TM gives Pt2Co4Pd (R3m) a net magnetization of 1.18 μB per atom. DFT (r2SCAN) predicts that RuPbSrBaO₆ (No. 216) (remark: not the ground state) has a net magnetization of 0.32 μB per atom. In the lab, unstrained Co2MnSi (L2_1 full Heusler, Fm-3m) shows a saturation moment per atom of 1.268 μB (4 K, neutron diffraction). PBEsol+SOC predicts that full-Heusler Co₂MnSi ((001)-plane biaxial strain: +1.2%) has a net magnetization of 1.25 μB per atom. rVV10 predicts that CrSeBr (No. 12) (magnetic ordering: UUD) has a net magnetization of 0.33 μB per atom. r2SCAN+rVV10 gives Ag2CoSnS4 (I-4) a net magnetization of 0.00 μB per atom. TM predicts that Th3P4-type Sm₃S₄ (keeping the La₃S₄ lattice) has a net magnetization of 2.29 μB per atom. DFT (PBEsol) gives MnTi₄Se₈ (No. 12) a net magnetization of 0.26 μB per atom. DFT (PBEsol) gives Pd₂FeMn₃ (No. 123) a net magnetization of 1.88 μB per atom. hybrid DFT (HSE06) predicts that Sn₄AgCo₁₅ (No. 123) has a net magnetization of 1.37 μB per atom. DFT (PBEsol) gives VIn₂F₆ (No. 12) (AFM, alternating (010) planes) a net magnetization of 0.00 μB per atom. r2SCANh gives GaNiF₅ (No. 71) a net magnetization of 0.29 μB per atom. rVV10 gives Al₂Mn₃Si (No. 65) (keeping the Mn₃Al₂Ge lattice) a net magnetization of 1.08 μB per atom.